Simulation summary

tetragonal SrPd3As (P4mm, No. 99) was studied in PET-OMAD, harmonic (on a structure that the potential relaxed and DFT didn't), where its lowest Γ-point optical phonon frequency from a machine-learned potential (negative if imaginary) equals 84 cm-1, its highest Γ-point phonon frequency without LO-TO splitting (machine-learning potential) equals 262 cm-1, its phonon ω_min over cell-doubling q (ML potential, < 0 if imaginary) equals 32 cm-1, its most negative phonon frequency (MLIP, 0 if no imaginary modes) equals 0 cm-1, its maximum phonon frequency (machine-learning potential) equals 286 cm-1 and its first moment of the normalised phonon DOS from a machine-learned potential equals 130 cm-1.

orthorhombic Ta6NbAl (Pmn21, No. 31) was studied in r²SCAN, from the Fermi surface, where its directionally averaged Drude plasma energy equals 2.60 eV.

triclinic Ti3H4Se8 (P-1, No. 2) was studied in r²SCAN+D4, where its net magnetization equals 0.00 μB per atom.

Within DFT (PBEsol), tetragonal Mg2ZnIn (P4/mmm, No. 123) is found to have a D_calc of 4.78 g/cm3 and a total DOS at the Fermi energy of 0.37 per eV per atom.

Within PBEsol, quasi-harmonic to first order, purple plague (AuAl2) is found to have an average linear thermal expansion coefficient at room temperature (PBEsol) of 10.5 ×10⁻⁶ K⁻¹, a linear thermal expansivity α averaged from 300 K to 1000 K using the PBEsol functional of 11.3 ×10⁻⁶ K⁻¹, a thermodynamic Gruneisen parameter γth from PBEsol at room temperature of 1.68 and a PBEsol thermal pressure coefficient at room temperature of 3.55 MPa/K.

Within PBEsol, from the optical spectrum, NaSrAu2 (Fm-3m) (wavelength: 633, thickness: 10) is found to have a plasma frequency of the conduction electrons of 4.91 eV.

tetragonal YbRhIn5 (P4/mmm, No. 123) was studied in DFT (PBEsol), where its lowest principal resistivity ρ_min at room temperature (phonon scattering only) equals 11.44 μΩ-cm, its ρ_max/ρ_min over crystal directions equals 1.36, its phonon-limited electrical resistivity at 77 K from the Ziman formula equals 2.53 μΩ-cm, its phonon-limited temperature coefficient of resistivity α (300 K) equals 0.35 % per K, its Drude relaxation time at room temperature equals 19.5 fs and its DFT-PBEsol intraband plasma frequency equals 4.47 eV.

Within r²SCAN+rVV10, monoclinic Cs2AgAuI4 (Cm, No. 8) is found to have a D_calc of 5.32 g/cm3, an energy relative to competing phases of 66 meV per atom and an E_coh per atom of 2.73 eV/atom.

Within r²SCAN+rVV10, K3NaAu2As2 (C2/m) is found to have a D_calc of 5.03 g/cm3, an energy relative to competing phases of 30 meV per atom and an E_coh per atom of 2.77 eV/atom.

alpha-GeTe (R3m) was studied in DFT (r2SCAN), where its ε_inf equals 37.41. In the lab, it shows an electronic permittivity of 36 (295 K).

Within r²SCAN+rVV10, Pt3Be4 (I4/mmm) (wavelength: 633, thickness: 10) is found to have a reflectance at 633 nm of 54 %, a plasmonic quality factor −ε1/ε2 at 633 nm of 0.00, a CIELAB lightness of 77, a CIELAB a* of 2, a b* of 4 and a chroma √(a*² + b*²) of 5.

Within r²SCAN+rVV10, tetragonal Na2BaSbH (P4/mmm, No. 123) is found to have a D_calc of 3.85 g/cm3, an energy relative to competing phases of 77 meV per atom and an E_coh per atom of 2.61 eV/atom.

Within DFT (PBE), tetragonal silver mercury iodide is found to have a net magnetization of 0.00 μB per atom.

rhombohedral InAlO3 (R3m, No. 160) was studied in optB86b-vdW, where its D_calc equals 5.71 g/cm3 and its energy relative to competing phases equals 43 meV per atom.

Within Boltzmann equation in r²SCAN, orthorhombic barium yttrium oxide (Pnma, No. 62) (temperature: 300) is found to have a Tr(κL)/3 (r2SCAN, T = 300 K) of 5.3 W/(m K), a minimum over directions of the lattice thermal conductivity κl at room temperature from r2SCAN Boltzmann transport of 3.11 W/(m K), a max-to-min anisotropy ratio of the phonon thermal conductivity at room temperature from r²SCAN BTE calculations of 2.77, an average relative linewidth ⟨Γ/ω⟩ at room temperature from the r2SCAN phonon Boltzmann equation of 2.1 % and a r2SCAN BTE coherent share of κ_lat at room temperature of 7 %. Experimentally, BaY2O4 (Pnma) has a thermal conductivity of 3.9 W/(m K) (polycrystal, 88% dense, 298 K, laser flash with Neumann-Kopp heat capacity).

Within DFT (PBEsol), tetragonal MgZnP2 (P4/mmm, No. 123) is found to have an E_form of -0.03 eV/atom.

Pb5Bi2O4F8 (P-1) was studied in r²SCAN+rVV10, where its D_calc equals 8.16 g/cm3, its energy relative to competing phases equals 83 meV per atom and its E_coh per atom equals 4.11 eV/atom.

rhombohedral LuInS2 (R-3m, No. 166) was studied in DFT (r2SCAN), where its mh* along the lightest direction equals 0.16 m_e, its maximum eigenvalue of the hole effective-mass tensor equals 0.62 m_e, its VB1–VB2 splitting at the VBM equals 1.52 eV, its smallest vertical gap to the next band up among states near the conduction band edge equals 0.44 eV and its min[E_VB1(k) − E_VB2(k)] for the top two valence bands near the VBM (r2SCAN) equals 1.42 eV.

tetragonal LiCu2S2 (I4/mmm, No. 139) was studied in DFT (r2SCAN), where its volume equals 16.5 Å³/atom.

cubic MgNbPt (F-43m, No. 216) was studied in DFT (r2SCAN), where its width of the photon-energy range with indefinite permittivity equals 0.00 eV, its chroma √(a*² + b*²) equals 10, its CIELAB lightness equals 85, its CIELAB a* equals -7, its b* equals 7 and its lowest principal plasma energy equals 4.15 eV.

Within DFT (r2SCAN), K2LiCaAu (P4/nmm) is found to have an E_form of -0.35 eV/atom.

cubic Ir4BeAl3 (Im-3m, No. 229) was studied in DFT (r2SCAN), where its κe at room temperature equals 390 W/(m K).

Within r²SCAN+rVV10, Y2HgZn3 (P6/mmm) is found to have a current spin polarisation (positive for majority spin) of 0.0 %, a √⟨v_F²⟩ of 5.87 10⁵ m/s, a smallest unscreened plasma frequency for any polarisation direction of 3.80 eV, a ρλ product of 13.6 10⁻¹⁶ Ω m², a resistivity × electron MFP, best axis of 8.3 10⁻¹⁶ Ω m² and a resistivity scaling figure of merit ρ0 × λ (worst axis) of 20.2 10⁻¹⁶ Ω m².

monoclinic AcBiOS2 (C2/m, No. 12) was studied in rev-vdW-DF2, where its volume equals 24.1 Å³/atom.

rhombohedral Mg2RuH6 (R-3, No. 148) was studied in r²SCAN+rVV10, where its D_calc equals 3.60 g/cm3 and its E_coh per atom equals 3.12 eV/atom.

tetragonal RbCdAs (P4/nmm, No. 129) was studied in r²SCAN+rVV10, where its computed Kane energy EP of the lowest direct interband transition equals 4.64 eV and its computed energy of the absorption threshold above the fundamental gap equals 0.14 eV.

Within DFT (r2SCAN), tetragonal BaNiSi3 (I4mm, No. 107) is found to have a D_calc of 5.03 g/cm3, an energy relative to competing phases of 100 meV per atom, an E_coh per atom of 4.50 eV/atom and a total DOS at the Fermi energy of 0.36 per eV per atom.

Within GLLB-SC, double perovskite calcium magnesium tungstate is found to have a computed minimum direct gap minus fundamental gap from GLLB-SC of 0.07 eV.

Within DFT (r2SCAN), tetragonal SrPdH2 (P4/mmm, No. 123) is found to have an E_form of -0.58 eV/atom.

Within hybrid DFT (HSE06), monoclinic ZnBe4S5 (C2, No. 5) is found to have a computed energy band gap of 4.10 eV.

Ca3Cu2S2F4 (R-3m) was studied in optB86b-vdW, where its D_calc equals 3.87 g/cm3.

monoclinic Ti2NS2I (P21/m, No. 11) was studied in optB86b-vdW, where its D_calc equals 4.03 g/cm3 and its total DOS at the Fermi energy equals 0.445 per eV per atom.